Computed values

1. PbZn$_{2}$O$_{3}$ (space group #71): HLE16 calculated lowest direct band-gap energy E$_{dir}$ 3.018 eV
2. octafluoronaphthalene (C$_{10}$F$_{8}$), +2.4% [010] uniaxial strain, lateral dimensions fixed: HSE06+D3(BJ) calculated lowest direct band-gap energy E$_{dir}$ 4.093 eV, ΔE vs. the undeformed cell 0.247 meV/atom, uniaxial stress (+ tensile, − compressive) 0.286 GPa
3. K$_{4}$TaNb$_{3}$N$_{8}$ (space group #81): TASK calculated lowest direct band-gap energy E$_{dir}$ 3.085 eV
4. silicon(IV) oxide (space group #87): MVS calculated lowest direct band-gap energy E$_{dir}$ 7.785 eV; vs expt.: SiO2 (P42/mnm): optical gap 8.75 eV (single crystal, 290 K, optical absorption threshold)
5. Pb$_{6}$CdSnSe$_{8}$ (space group #10), uniaxial [100] strain of -0.5%: HSE06 calculated lowest direct band-gap energy E$_{dir}$ 0.480 eV, ΔE vs. the undeformed cell 0.135 meV/atom, uniaxial stress (+ tensile, − compressive) -0.281 GPa
6. Sn$_{7}$S$_{6}$Se (space group #148), at the lattice parameters of Pb$_{7}$S$_{6}$Se: HSE06 calculated lowest direct band-gap energy E$_{dir}$ 0.307 eV
7. C$_{10}$H$_{8}$BrN$_{3}$O$_{2}$ (space group #11), under biaxial strain of +2% in the (001) plane: GW (G0W0 from r²SCAN) calculated lowest direct band-gap energy E$_{dir}$ 5.060 eV
8. Pb4GaTaO8 (space group Cmmm), at 4 GPa: r2SCAN calculated lowest direct band-gap energy E$_{dir}$ 2.111 eV
9. Ga$_{2}$BN$_{3}$ (space group #44): DD-RSH-CAM calculated lowest direct band-gap energy E$_{dir}$ 4.591 eV
10. Sn$_{2}$Zn$_{3}$Te$_{2}$O$_{3}$ (space group #1): HSE06 calculated lowest direct band-gap energy E$_{dir}$ 1.407 eV
11. Sr3Al3Si2VO14 (space group P321): HSE06 calculated lowest direct band-gap energy E$_{dir}$ 3.493 eV
12. In$_{5}$PSb$_{4}$ (space group #82), under 3 GPa: HSE06 calculated lowest direct band-gap energy E$_{dir}$ 0.801 eV